formula, space group, system, functional, remark, result, expt.
β-tin nitride, -, -, SevenNet-l3i5+D3(BJ) (machine-learned potential), without LO-TO splitting, ω_max(Γ) 730 cm-1, -
rutile TiO2, P42/mnm, +1.5% biaxial strain in the (001) plane, GGA-PBE, -, calculated band-gap energy 1.87 eV, "unstrained TiO2 (rutile, P42/mnm): band gap = 3.0 eV (bulk)"
AlCuTi2, "P4/mmm, no. 123", -, PW91, -, density of states N(E) averaged over approximately EF ± 0.2 eV 1.143 states/eV per atom; average vF 3.015 10⁵ m/s, -
Cd5Pt5Sr2, "P-6m2, no. 187", -, GGA-PBEsol, -, calculated band-gap energy 0.00 eV, -
HfSiC2, "P3m1, no. 156", "ε_[0001] = -1%, uniaxial", GGA-PBE, -, harmonic mean of the directional hole effective masses 1.196 m_e, -
Gd2CuO4, I4/mmm, -, r²SCAN, -, magnetic moment per atom 2.02 μ_B/atom, -
Mg3GeO4, "Cm, no. 8", -, rev-vdW-DF2, -, V/N 10.9 Å^3/atom, -
NaLaZr2O6, Fm-3m, -, GGA-PBE, doubtful: it includes the strain energy of another functional's geometry, ΔEf -3.12 eV per atom, -
Nb5HfC5, "Cm, no. 8", -, SCAN, doubtful: it includes the strain energy of another functional's geometry, ΔEf -0.79 eV per atom, -
GaIn2AlO6, "R3, no. 146", -, HSE06@PBE, -, calculated lowest direct bandgap 3.656 eV, -
AlB2-type vanadium diboride, -, -, SCAN, -, calculated band-gap energy 0.00 eV, "band gap = 0 eV (a metal, no gap)"
LaMgSi, I41md, -, GGA-PBE, -, ΔEf -0.41 eV per atom, -
Bi4MnZrCa2, "P-4m2, no. 115", -, GGA-PBEsol, -, V/N 27.2 Å^3/atom, -
cubic spinel germanium nitride, -, "ε_[001] = +1.5%, uniaxial", GGA-PBEsol, -, calculated band-gap energy 1.98 eV, -
Pb3MgO4, "I4mm, no. 107", -, PBE0@PBE, -, calculated band-gap energy 3.67 eV, -
chromium diantimonide, "Fdd2, no. 43", "(010) biaxial strain, ε = -1.5%", GGA-PBE, -, V/N 22.5 Å^3/atom, unstrained CrSb2 (Pnnm): volume = 22.59 Å³/atom (diffraction)